| compound | space group | system | functional | remark | volume [Å³ per atom] | expt. |
|---|---|---|---|---|---|---|
| Cu₂PtSc₂ | I4/mmm, #139 | -0.8% strain applied along the [110] axis | PET-OMat-S (machine-learned potential) | - | 16 | - |
| Fr3Rb2AgSbP | R3m | - | DFT (PBEsol) | - | 40 | - |
| silicon pyrophosphate | P6₃/m, #176 | biaxial ε∥ = -2%, (0001) plane | revTPSS | - | 11 | unstrained SiP2O7 (P21/c): volume = 10.88 Å³/atom (diffraction) |
| AlGaInN₃ | Pmm2, #25 | Pmm2 atomic arrangement with 60% mixed pairs | DFT (PBEsol) | - | 12 | - |
| Ni₂ZrP₂ | I4/mmm, #139 | - | DFT-LDA | - | 12 | - |
| AlPtSr₂ | R3m, #160 | biaxial ε∥ = +1.2%, (0001) plane | mBEEF | - | 34 | - |
| Mo₅Nb₂ | R3̄m, #166 | - | MS0 | - | 16 | - |
| RhFeZr₂ | Cmmm, #65 | - | r2SCAN meta-GGA | - | 17 | - |
| WMo₂Te₆ | C2/m, #12 | - | rev-vdW-DF2 | - | 26 | - |
| ordered WSe₁.₂₅S₀.₇₅ | Cm, #8 | -0.75% strain applied along the [010] axis | r2SCAN+D3(BJ) | - | 20 | - |
| ordered GeTe₀.₅Se₀.₅ | P4/mmm, #123 | -0.5% strain applied along the [110] axis | DFT-LDA | - | 23 | - |
| C22H24S2 | P-1 | at 1.5 GPa | HSE06+D3 | - | 8 | C22H24S2 (P-1) at ambient pressure: volume = 9.79 Å³/atom (300 K, diffraction) |
| Zn₂CdSTe₂ | C222, #21 | biaxial ε∥ = -1%, (001) plane | HSE06 hybrid DFT | - | 25 | - |
| CrHf₄CN₄ | I4mm, #107 | - | DFT (PBEsol) | - | 11 | - |
| Zn₂BeTe₃ | Cmc2₁, #36 | - | r2SCAN meta-GGA | - | 26 | - |
| SnPb₂SrTe₃S | Pm, #6 | +2% strain applied along the [100] axis | HSE06 hybrid DFT | - | 34 | - |
| CoCsS₂ | Immm, #71 | biaxial ε∥ = -2.25%, (100) plane | PET-OMat-S (machine-learned potential) | doubtful: it relaxed to a cell whose proportions differ from the given one's by over 8% | 28 | - |
| Au₅Mo | P6̄2m, #189 | - | HSE06 hybrid DFT | doubtful: the run may have ended in a false, metastable or unconverged electronic or spin state | 17 | - |
| RuNi7Si8 | Cm | - | GFN1-xTB (tight binding) | doubtful: it relaxed to a cell whose proportions differ from the given one's by over 8% | 14 | - |
| AuTlSe | Cmcm, #63 | - | DFT-LDA | - | 27 | - |
| Ir₂₁B₆Sn₂ | Fm3̄m, #225 | at 10 GPa | PET-MAD-S 1.6 (machine-learned potential) | - | 13 | - |
| CdCoMnSi | P4mm, #99 | biaxial ε∥ = +2.4%, (100) plane | DFT (PBEsol) | - | 13 | - |
| cadmium diarsenide | I4₁22, #98 | biaxial ε∥ = -1%, (110) plane | r2SCAN meta-GGA | - | 25 | - |
| Nb4WSe10 | R3m | +1.5% biaxial strain in the (0001) plane | r2SCAN+rVV10 | - | 22 | - |